[LDA] YScSi2O7 (C2): calculated largest energy gap near the Fermi level = 4.476 eV, calculated gap between the highest occupied and lowest unoccupied levels = 4.476 eV
[PBEsol] Al2O3 (R3m), (11-20) surface, 7.6 Å film: ionization energy = 6.73 eV
[PBE+D3(BJ)] TaSnS2Se2 (Pm), P substituting for S (next to 2 Sn and 1 Ta), 1 in 8: DOS near EF (about ±0.4 eV) = 0.301 states/eV per atom
[PET-OMat-S (machine-learned potential)] LiBeP (P4/nmm): atomic volume = 13.0 Å³ per atom; vs experiment: volume = 13.15 Å³/atom (diffraction)
[PET-OMat-S (machine-learned potential)] NbW2ZrSi4 (Pm): bulk modulus B0 = 186 GPa
[PBE] pyrite-type platinum dibismuthide (Pa-3), Ag on the Pt site, 12.5% Ag doping: DOS near EF (about ±0.4 eV) = 0.451 states/eV per atom
[PET-OMat-S (machine-learned potential)] YScAlN3 (C2/m): atomic volume = 11.6 Å³ per atom
[r2SCAN+rVV10] SnGe2O6 (C2), neutral Ge interstitial, 36-atom cell, from the pure elements: energy of formation = 1.91 eV
[MACE-MPA-0+D3(BJ) (machine-learned potential)] Hf2GeSiO8 (I-4): G_VRH = 101.8 GPa, Hill-averaged Young's modulus = 266.6 GPa, stiffness matrix element C11 = 422.4 GPa, stiffness matrix element C12 = 172.8 GPa, stiffness matrix element C13 = 146.9 GPa, stiffness matrix element C33 = 340.5 GPa
[PET-OMAD-S (machine-learned potential)] Ga2AlSbAs2 (Cm): E_f = -0.26 eV atom⁻¹
[HSE06@PBE] InGaN2(110) slab (I-42d), 3.4-Å-thick slab: calculated lowest direct band-gap energy E_dir = 2.656 eV; vs experiment: In0.5Ga0.5N (alloy, wurtzite, P63mc): band gap = 1.75 eV (film, 295 K, optical absorption)
[PBE] inverse spinel zinc orthostannate (Imma), W on the Sn site, site fraction 1/4: a = 6.111 Å, cell length b = 6.376 Å, c-axis lattice parameter = 8.797 Å, mean distance between the dopant and its 6 nearest neighbours = 2.013 Å, volume change per atom = 0.855 %
[PBE] LaAlGe (I41md), (110) surface, 6.2 Å film: specific surface energy = 0.93 J m-2
[r2SCAN+rVV10] CsK3IBr3 (Pm-3m), neutral Cs monovacancy, 32-atom host supercell: net μ_spin per cell = 1 μ_B, highest spin magnetic moment among all atomic sites = 0.099 μ_B
[PBEsol] NbW2SiGe5 (Cm): E_f = -0.20 eV atom⁻¹
[r²SCAN] NbP (I41md) (remark: doubtful: it includes the strain energy of another functional's geometry): E_f = -1.11 eV atom⁻¹
[PBE+D3] InGaNAs(11-20) slab (R3m), 5.6-Å-thick slab: electron affinity (EA) = 4.45 eV
[PBEsol] Pb4HfZrTi2O12 (I4mm): ρ = 8.652 g/cm³, mean NN distance = 2.066 Å, a = 5.653 Å, c-axis lattice parameter = 16.65 Å, mean bond length at the Zr site for 5-fold coordination = 2.037 Å, mean bond length at the Hf site for 5-fold coordination = 2.019 Å
[PBE+D3(BJ)] TiZrNTe2 (R3m), ultrathin sheet, N = 3 layers (remark: doubtful): E_vac − EF = 4.32 eV
[PBEsol] CdZnSeTe (P3m1), neutral Cd monovacancy, pure-element reservoirs, 36-atom supercell: energy of formation = 2.69 eV
[MACE-MPA-0 (machine-learned potential)] Pt2Si (I4/mmm), Au substituting for Pt, 1 in 16 (remark: doubtful: it relaxed to a cell whose proportions differ from the given one's by over 8%): substitution energy E_sub = 1.44 eV
[RPBE] FeAlF5(100) slab (Immm), 5.4-Å-thick slab: electron affinity (EA) = 3.80 eV
[PBE] BaSr3F8 (Pm-3m) (remark: doubtful: it includes the strain energy of another functional's geometry): E_f = -3.90 eV atom⁻¹
[rVV10] GeBi4Te7 (P-3m1), neutral Bi monovacancy (site 1 of 2), 36-atom host supercell: mean outward relaxation of the nearest neighbours around the defect = -0.060 Å, maximum change in position of a host atom = 0.234 Å